PBE run on Li3Ag [Fm-3m, No. 225] finished: V/N = 16.9 Å³ per atom
r2SCAN run on GaAlO3 [R3c, No. 161], +0.75% biaxial strain parallel to (0001) finished: calculated smallest direct gap = 4.665 eV [experiment: GaAlO3 (alloy, R-3c): band gap 6.45 eV (film, XPS energy-loss onset)]
PBE run on cubic SrRuO3 [Pm-3m], at 2.5 GPa finished: net spin moment = 0.32 μ_B/atom [experiment: SrRuO3 (perovskite) at ambient pressure: saturation moment per atom 0.32 μB (approximate, ground state)]
r2SCAN run on SiC [R-3m, No. 166] finished: elastic stiffness constant C33 = 520.0 GPa, elastic stiffness constant C44 = 132.4 GPa, Poisson's ratio (Hill) = 0.164, aggregate compressional wave velocity V_P = 12.03 km/s, v_t (polycrystal) = 7.628 km/s, elastic Debye temperature θ_D = 1125 K [experiment: SiC (phase not stated): Poisson's ratio 0.14 (ceramic grade SiC-2), longitudinal speed of sound 12021 m/s (ceramic, direct sintered, density 3.147 g/cm3, ultrasonic), transverse speed of sound 7600 m/s (ceramic, 1.8% porosity), Debye temperature 1150 K (300 K)]
r2SCAN run on AlTaO4 [Cmc21], +2.25% shear strain between [001] and [010] finished: elastic strain energy = 2.019 meV per atom, tangential stress = 2.419 GPa
PBE+D3(BJ) run on MgI2O6 [P3, No. 143], +0.8% biaxial strain parallel to (0001) finished: strain perpendicular to the (0001) plane = -0.994 %
r2SCAN run on HfNbSe2Te2, sheet (remark: doubtful) finished: electron work function = 4.97 eV
PET-OMAD-S (machine-learned potential) run on AgTaP2 [R-3m, No. 166] finished: elastic stiffness constant C11 = 121.8 GPa, elastic stiffness constant C12 = 67.04 GPa, elastic stiffness constant C13 = 94.01 GPa, elastic stiffness constant C33 = 208.4 GPa, elastic stiffness constant C44 = 9.30 GPa
PBE+U run on TiO2 [Fd-3m], -2.4% biaxial strain in the (001) plane (remark: doubtful) finished: directional harmonic mean hole mass ⟨1/m_h*⟩⁻¹ = 1.422 m_e [experiment: unstrained TiO2 (anatase, I41/amd): hole mass 0.8 m_e (298 K)]
MACE-MPA-0 (machine-learned potential) run on InAl3O6 [R3], -1.2% biaxial strain in the (0001) plane finished: V/N = 9.5 Å³ per atom
PBE+D3(BJ) run on BiSbSe3 [R3m, No. 160] finished: crystal density = 6.932 g/cm³, nearest-neighbor distance averaged over all atoms = 2.865 Å, lattice parameter a = 4.085 Å, c-axis length = 28.23 Å, mean distance between the Se site and its first-shell neighbors = 2.929 Å
PBEsol run on ordered CrS0.5Se0.5 [P3m1, No. 156] finished: lowest Γ-point phonon frequency excluding acoustic modes (imaginary reported as negative) = 31.20 1/cm
PW91 run on ordered Zr0.5Ti0.5O2 [P21, No. 4] (remark: doubtful) finished: directional harmonic mean hole mass ⟨1/m_h*⟩⁻¹ = 2.811 m_e
PBEsol run on Lu2S3 [R-3c, No. 167], ε_[11-20] = -2%, uniaxial finished: V/N = 23.0 Å³ per atom
r2SCAN run on LaRu4P12 [Im-3], -0.5% biaxial strain in the (001) plane (remark: doubtful) finished: density of states N(E) averaged over approximately E_F ± 0.4 eV = 0.162 states/eV per atom
MACE-MPA-0 (machine-learned potential) run on SrTi2HfO6 [P4/mmm, No. 123] finished: V/N = 11.8 Å³ per atom
PET-OMat-S (machine-learned potential) run on Nb3ZrC2 [Cm, No. 8] finished: lowest Γ-point phonon frequency excluding acoustic modes (imaginary reported as negative) = 151.9 1/cm
PBE run on K2GeO3 [C2/c, No. 15] finished: ⟨d_NN⟩ (Ge site, 3-fold coordination) = 1.716 Å
HSE06 run on Zn4Hg2SeSTe4 [C2, No. 5] finished: calculated smallest direct gap = 1.060 eV
LDA run on Sr3Co2O5Cl2 [I4/mmm, No. 139] (remark: doubtful: it includes the strain energy of another functional's geometry) finished: ΔE_f = -2.30 eV atom⁻¹
CHGNet 0.3.0 (machine-learned potential) run on monoclinic Cu2GeS3 finished: V/N = 18.8 Å³ per atom
revPBE+D3(BJ) run on SrGa2As2 [P21/c], -3% biaxial strain in the (001) plane, other dimensions held (remark: doubtful: the k-points may have missed a band edge, or a crossing of bands) finished: calculated band gap = 1.15 eV
PBEsol run on AlN [F-43m], +1.6% biaxial strain in the (001) plane, other dimensions held finished: elastic strain energy = 7.062 meV per atom, avg. in-plane stress (+ = tension) = 6.706 GPa
HSE06@PBE run on HfSSe, sheet finished: E_vac − E_CBM = 4.61 eV